First-principles data

1. Li2Hf3Os2In2 in I4/mmm: r²SCAN bulk modulus 78 GPa
2. RbLuSe2 in P63/mmc: r²SCAN+rVV10 density 5.98 g/cm³, energy above competing phases -188 meV/atom, cohesive energy 4.66 eV/atom
3. ordered Cs0.5Rb0.5Te in P-6m2: r²SCAN volume 51 Å³ per atom
4. TaBr2F2 in Pc: r²SCAN+rVV10 density 5.12 g/cm³, energy above competing phases 205 meV/atom, cohesive energy 4.63 eV/atom
5. Sr2Hf2Ta2O11 in C2/c: HSE06 formation energy -3.3 eV per atom
6. CaNi2CuIn2 in P6/mmm: r²SCAN net magnetic moment 0.0 μB per atom
7. BaMn2Sb2 in I4/mmm: r²SCAN net magnetic moment 0.0 μB per atom
8. Rb4LiFe2O8 in Pmn21: a learned potential, on a structure that the potential relaxed and DFT didn't volume by a learned potential, on a structure that it relaxed and DFT didn't 17.02 Å³ per atom, formation energy by a learned potential, on a structure that it relaxed and DFT didn't -1.555 eV per atom, energy above rivals by a learned potential, on a structure that it relaxed and DFT didn't 22 meV per atom
9. CoRuI5 in C2/m: r²SCAN+U+rVV10 calculated band gap 0.0 eV
10. Tl4PbO3 in P3m1: r²SCAN net magnetic moment 0.0 μB per atom
11. CdS2O7 in P-1, start: r²SCAN: G0W0 from r²SCAN least direct gap by G0W0 from r2SCAN 8.14 eV, excess of the least direct gap over the band gap by G0W0 from r2SCAN 0.02 eV
12. Sc3Mg2NiSi3 in Amm2: r²SCAN net magnetic moment 0.0 μB per atom
13. αII-VO(PO4): r²SCAN+U volume 11 Å³ per atom [experiment: VO(PO4) (Pnma): volume 11.87 Å³/atom (diffraction)]
14. NiMnO2 in R-3m: r²SCAN+rVV10 density 6.24 g/cm³, energy above competing phases 65 meV/atom, cohesive energy 5.10 eV/atom
15. CsAlI4 in I41/a: r²SCAN+rVV10 net magnetic moment 0.0 μB per atom
16. MgCl2 in Pnnm, no spin: PBE density 2.34 g/cm³, cohesive energy 3.32 eV/atom [experiment: MgCl2 (R-3m): cohesive energy 247.4 kcal/mol, or 3.576 eV per atom (298 K); MgCl2 (chloromagnesite, R-3m): density 2.325 g/cm³]
17. Na2C2O4 in Immm: HSE06 formation energy -1.6 eV per atom [experiment: Na2C2O4 (P21/c): formation enthalpy -1318 kJ/mol (298 K)]
18. NbI3F2 in P21/m: HSE06 calculated least direct gap 1.61 eV
19. NiRe2O8 in C2/m: r²SCAN+U+rVV10 largest atomic moment 1.72 μB, magnetisation 0.15 T, lead of parallel spins over the best other order 2 meV per magnetic atom
20. ZnFeO3 in P-1: r²SCAN calculated band gap 1.0 eV
21. ScNi4Zn in F-43m: r²SCAN formation energy -0.4 eV per atom
22. Dy2RhHg in Fm-3m: r²SCAN density 11.71 g/cm³, energy above competing phases 72 meV/atom, states at Fermi level 0.60 per eV per atom
23. Ba2HgGe in Fm-3m: r²SCAN+rVV10 volume 33 Å³ per atom
24. EuGaAlS4 in Ama2: the Hubbard-I limit (on PBEsol, with multiplets scaled to measurement) f ion's valence in the Hubbard-I limit 2